{"formula": "Co2ZnGa4Ge", "sg": "P2", "xc": "r2SCAN+rVV10", "V/N [Å³/atom]": 15.0}
{"formula": "Ti2CuAu", "sg": "P4/nmm", "xc": "r2SCAN meta-GGA", "V/N [Å³/atom]": 15.5}
{"formula": "Hg3Bi2Sb2", "sg": "R3m", "xc": "r2SCAN+D4", "V/N [Å³/atom]": 30.4}
{"formula": "ThAgSbO", "sg": "P4/nmm", "xc": "r2SCAN meta-GGA", "V/N [Å³/atom]": 20.6}
{"formula": "K2Zn5Te6", "sg": "P-4m2", "xc": "r2SCAN+rVV10", "V/N [Å³/atom]": 29.6}
{"formula": "Cu2Bi3I2", "sg": "R-3m", "xc": "r2SCAN+rVV10", "V/N [Å³/atom]": 31.1}
{"formula": "BaNb3O6", "sg": "P6_3/mcm", "xc": "r2SCAN meta-GGA", "V/N [Å³/atom]": 15.0, "experimental value": "BaNb3O6 (R3m): volume = 13.19 Å³/atom (diffraction)"}
{"formula": "Ru2AlSi2", "sg": "P4/mmm", "xc": "r2SCAN meta-GGA", "V/N [Å³/atom]": 14.0}
{"formula": "ScTcN2", "sg": "Pnma", "xc": "r2SCAN meta-GGA", "V/N [Å³/atom]": 10.4}
{"formula": "FePt2Cu", "sg": "P4/mmm", "xc": "r2SCAN meta-GGA", "V/N [Å³/atom]": 13.7}
{"formula": "CuSb", "sg": "P6_3/mmc", "xc": "r2SCAN meta-GGA", "V/N [Å³/atom]": 19.3}
{"formula": "YCu6O8Cl", "sg": "Fm-3m", "xc": "r2SCAN meta-GGA", "V/N [Å³/atom]": 12.1}